Q: What does MACE-MPA-0 (machine-learned potential) give for stannite Cu₂HgSnSe₄ (I-42m, No. 121)?
A: The average volume per atom is 25.5 A^3/atom.
In experiments on Cu2HgSnSe4 (I-42m), the volume is 24.25 Å³/atom (diffraction).